First-principles data

[MACE-MPA-0 (machine-learned potential)] Pd5CaSe [P4/mmm] (remark: without LO-TO splitting): highest phonon wavenumber at q = 0 (without LO–TO splitting) = 200 cm-1
[PBEsol] ordered Sn0.125Si0.875 [P-4m2], in the GeSi7 lattice (remark: doubtful: the gap is so narrow that the bands may be crossed or inverted): calculated minimum direct band gap = 0.132 eV
[r2SCAN+D3(BJ)] Al3B5Ge [Amm2]: DOS within ~0.2 eV of EF = 0.181 states/eV per atom
[PBEsol] TiSi3O8 [C2], at p = 9 GPa: calculated band-gap energy = 4.07 eV
[PBE] NbHf3O8 [P2/m], +3% uniaxial strain along [010], other dimensions held (remark: doubtful): DOS within ~0.4 eV of EF = 0.300 states/eV per atom
[HSE06] CrTaO4 [Cmmm]: largest local magnetic moment (spin contribution) = 2.877 Bohr magnetons
[LDA] ZrCo6Ge6 [P6/mmm], (11-20)-plane biaxial strain: -0.8%: cell volume per atom = 12.3 Å3/atom; vs experimental value: unstrained ZrCo6Ge6 (P6/mmm): volume 13.32 Å³/atom (diffraction)
[r2SCAN] MgInAlO4 [R3m]: hole effective mass (harmonic mean over directions) = 2.660 mₑ
[r2SCAN] ordered LiTa0.5Nb0.5O3 [C2]: lattice constant a = 5.050 Å, b-axis lattice constant = 9.625 Å, c-axis length = 5.037 Å, D_calc = 5.331 g cm⁻³, mean nearest-neighbor separation = 1.981 Å, lattice parameter β (conventional cell) = 102.4 °
[HSE06] GeSe, two-dimensional crystal, under an in-plane biaxial strain of +1.5%: EA = 3.34 eV
[PET-OMat-S (machine-learned potential)] Mg2Ag3In3 [P-6m2]: minimum optical phonon frequency ω_min at the Γ point (imaginary modes negative) = 48.33 cm-1
[PET-OMAD-S+D3(BJ) (machine-learned potential)] ordered InSe0.5S0.5 [P2_1/m]: enthalpy of formation = -0.54 eV/atom
[PBEsol] InN [F-43m]: incompressibility = 136 GPa; vs experimental value: InN (wurtzite, P63mc): bulk modulus 139 GPa (from measured elastic constants)
[HSE03] ordered In0.2Ga0.6Al0.2P [R3m], (0001)-plane biaxial strain: +2.25%: calculated minimum direct band gap = 1.653 eV
[HSE06@PBE] monoclinic AlNbO4, +4.5% biaxial (100) strain at constant perpendicular cell length: calculated band-gap energy = 5.40 eV
[GW (G₀W₀@LDA)] WO3 [Pm-3m], +2% uniaxial strain along [001], other dimensions held: calculated minimum direct band gap = 2.172 eV; vs experimental value: unstrained WO3 (P21/c): smallest direct gap 3.5 eV (direct optical gap, photoelectrochemical)
[HSE06@PBE] 8H-SiC [P63mc], -1% uniaxial strain along [1-100]: calculated band-gap energy = 2.56 eV; vs experimental value: unstrained SiC (8-layer polytype, P63mc): band gap 2.8 eV (optical)
[LDA] Y2InN3 [I4/mmm]: minimum optical phonon frequency ω_min at the Γ point (imaginary modes negative) = 103.1 cm-1
[PBE] MgSnN2 [P3m1]: cell volume per atom = 14.4 Å3/atom
[rigid-ion Morse (force field)] ZrTi2O6 [C2], +0.75% biaxial strain in the (100) plane (remark: doubtful): strain energy Es = 0.617 meV/atom, mean in-plane stress (negative in compression) = 0.603 GPa
[r2SCAN] Rb2NaMnF6 [I4/mmm]: magnetic moment = 0.40 Bohr magnetons per atom
[r2SCAN] Rb2V4O7 [P-31m]: largest local magnetic moment (spin contribution) = 1.950 Bohr magnetons
[PBEsol] ZrTiC2 [R-3m]: D_calc = 5.971 g cm⁻³, mean nearest-neighbor separation = 2.223 Å, lattice constant a = 3.184 Å, c-axis length = 15.50 Å, average nearest-neighbor distance at the 6-coordinate Ti site = 2.199 Å
[HSE06@PBE] BiIn2GaO6 [R3]: calculated band-gap energy = 3.04 eV
[PBEsol] AuCuInBi [P3m1]: DOS within ~0.2 eV of EF = 0.320 states/eV per atom, direction-averaged Drude plasma frequency = 6.999 eV, intraband plasma energy for polarisation parallel to the basal plane = 7.388 eV, ħω_p,c = 6.149 eV, product of resistivity and electron mean free path, averaged over directions = 11.27 10⁻¹⁶ Ω m², ρλ perpendicular to the c-axis = 10.24 10⁻¹⁶ Ω m²
[PBEsol] VWN2 [Pmm2], +1.6% biaxial strain in the (001) plane: DOS within ~0.2 eV of EF = 0.480 states/eV per atom, strain energy Es = 12.30 meV/atom, mean in-plane stress (negative in compression) = 13.25 GPa
[PBE] WMn4Co10Ge5 [R-3m]: lattice constant a = 4.087 Å, c-axis length = 50.08 Å
[PBE+D3] GeC, two-dimensional crystal, -0.8% uniaxial strain along the shortest lattice vector (remark: without LO-TO splitting): highest phonon wavenumber at q = 0 (without LO–TO splitting) = 835 cm-1
[LDA] chalcopyrite ZnGeAs2: incompressibility = 73 GPa
[PBEsol] ZnGeN2 [P3m1], (0001)-plane biaxial strain: +1.5%: strain energy Es = 5.383 meV/atom, mean in-plane stress (negative in compression) = 5.019 GPa
[PBE] hcp Fe, uniaxial strain ∥ [11-20]: -3% (remark: doubtful; without LO-TO splitting): highest phonon wavenumber at q = 0 (without LO–TO splitting) = 321 cm-1
[AM05+U] Ba2FeNbO6 [P4/mmm] (remark: not the ground state): magnetic moment = 0.50 Bohr magnetons per atom